Simulation summary

Crystal  Symmetry  Case  Functional  Remark  Result  measured
ordered Ga0.5Al0.5Se  I4/mcm  +1.5% isotropic strain within the (001) plane  PBEsol  -  cell volume per atom 22.9 Å^3/atom  -
Rh3NiAl6  Amm2  under an applied pressure of 4 GPa  r2SCAN  -  density of states within about 0.2 eV of the Fermi energy 0.427 states/eV per atom  -
ScMn2Ga4  I4/mmm  -  MACE-MPA-0 (machine-learned potential)  -  elastic stiffness constant C44 44.63 GPa; Poisson's ratio (Voigt–Reuss–Hill average) 0.215; polycrystalline longitudinal sound velocity 4.814 km/s; S-wave velocity of the polycrystalline material 2.901 km/s; θD from elastic constants 383.9 K  -
SrCa2YTe4  P2/m  -  PBEsol  -  cell volume per atom 31.1 Å^3/atom  -
bismuth tantalate (BiTaO4)  I41/amd  -  LC-ωPBE  -  theoretical lowest direct band-gap energy E_dir 9.618 eV; optical transition energy (median) 13.59 eV  BiTaO4 (P-1): band gap 3.06 eV (powder, UV-vis diffuse reflectance)
IrPtCo3Al5  P4mm  -  MACE-MPA-0 (machine-learned potential)  without LO-TO splitting  highest optical phonon frequency at Γ 369 1/cm  -
FeCo3Ni2  Cmmm  -  SevenNet-0 (machine-learned potential)  -  G_VRH 52.87 GPa; E_Hill 141.2 GPa; Poisson's ratio (Voigt–Reuss–Hill average) 0.335; polycrystalline longitudinal sound velocity 4.899 km/s; S-wave velocity of the polycrystalline material 2.440 km/s; θD from elastic constants 367.5 K  -
Sc4GeSe3  Cmmm  -  LDA  -  density of states within about 0.2 eV of the Fermi energy 0.452 states/eV per atom  -